Computed values

crystal & space group & system & theory & remark & total magnetic moment per atom [Bohr magnetons per atom] & experiment \\
\hline
monoclinic FeGeO2 & Cm, No. 8 & - & r2SCAN+rVV10 & - & 0.0 & - \\
cubic Co2FeSi & Fm-3m, No. 225 & under uniaxial strain of -1.5% in the [111] direction & r2SCAN & - & 1.5 & unstrained Co2FeSi (Fm-3m): saturation moment per atom = 1.49 μB (bulk) \\
Mn4Co8ZnIn3 & Pm-3m & -0.5% biaxial strain in the (110) plane & HSE06 & - & 1.8 & - \\
Mn2AlB2 MAB phase & - & +2.4% isotropic strain within the (001) plane & r2SCAN+rVV10 & - & 0.2 & - \\
hexagonal MnS2 & P6_3mc, No. 186 & -3.6% isotropic strain within the (0001) plane & LDA+SOC & - & 0.8 & - \\
orthorhombic ScWNi & Imma, No. 74 & - & MGGAC & - & 0.2 & - \\
cubic Cr3Si & Fm-3m, No. 225 & - & r2SCAN+SOC & doubtful & 0.5 & - \\
tetragonal Ti4CrN4 & I4/m, No. 87 & +3.6% isotropic strain within the (001) plane & r2SCAN & - & 0.3 & - \\
monoclinic HfVSi4C6 & Cm, No. 8 & - & r2SCAN & - & 0.1 & - \\
monoclinic FeCo3Au3 & Cm, No. 8 & under uniaxial strain of +1.5% in the [100] direction & HSE06 & doubtful: the cells may be in different spin or electronic states, so their differences needn't come from the stated change & 1.3 & - \\
trigonal Fe2Mn & P-3m1, No. 164 & - & LDA & - & 1.4 & - \\
rhombohedral La2MnAlO6 & R-3, No. 148 & - & TASK & - & 0.4 & - \\
orthorhombic FeCuSi & Cmcm, No. 63 & 4 GPa & r2SCAN & - & 0.0 & - \\
tetragonal Cs2FeBrF6 & I4/mmm, No. 139 & FM state & PBEsol+SOC & - & 0.5 & - \\
hexagonal UFe6Ge6 & P6/mmm, No. 191 & - & HSE12 & - & 1.3 & - \\
tetragonal Ag2CoSnS4 & I-4, No. 82 & +1% isotropic strain within the (001) plane & HSE06 & - & 0.0 & - \\
PrAlH6 & R-3m & - & TASK & - & 0.2 & - \\
NpSn3 & Pm-3m & - & optPBE-vdW & - & 0.0 & - \\
monoclinic CoGeF4 & C2/c, No. 15 & - & HSE06 & - & 0.5 & - \\
orthorhombic MnCoPtNi & Pmmm, No. 47 & - & PBEsol & doubtful & 1.2 & - \\
rhombohedral Co5In2Ni & R3m, No. 160 & +2% isotropic strain within the (10-10) plane & HISS & doubtful: the cells may be in different spin or electronic states, so their differences needn't come from the stated change & 1.3 & - \\
orthorhombic VO2 & Pbcn, No. 60 & - & LAK & - & 0.3 & - \\
tetragonal Fe4Ir2GaGe & P-4m2, No. 115 & - & MVS & - & 1.5 & - \\
hexagonal Y3FeMg5 & P-62m, No. 189 & - & SOGGA & not the ground state & 0.3 & - \\
tetragonal CaCrCoC2 & I-4m2, No. 119 & - & PBEsol+SOC & - & 0.1 & - \\
tetragonal Ti4CoNi8Al3 & P4/mmm, No. 123 & 8 GPa & r2SCAN & - & 0.4 & - \\
tetragonal Co2B & I4/mcm, No. 140 & uniaxially strained by +1% along [110], zero transverse strain & HSE12s & doubtful: it relaxed to a cell whose proportions differ from the given one's by over 8% & 1.4 & unstrained Co2B (I4/mcm): saturation moment per atom = 0.507 μB (printed per 3d atom) \\
trigonal Cu3Nb2S8 & P-3m1, No. 164 & - & r2SCAN+D3(BJ) & - & 0.2 & - \\
cubic VMnFeMg & F-43m, No. 216 & - & LDA & doubtful & 0.8 & - \\
Fe2AlB2 MAB phase & - & under uniaxial strain of +3.6% in the [100] direction & r2SCAN+SOC & - & 0.6 & unstrained Fe2AlB2 (orthorhombic Fe2AlB2 type, Cmmm): saturation moment per atom = 0.5 μB (powder, SQUID magnetometry) \\
trigonal BaScRhO6 & P312, No. 149 & - & r2SCAN & - & 0.2 & - \\
ilmenite NiTiO3 & R-3 & at 12 GPa & PBEsol+SOC & - & 0.4 & NiTiO3 (R-3) at ambient pressure: saturation moment per atom = 0.446 μB (in a saturating field, 1.5 K, pulsed-field magnetisation) \\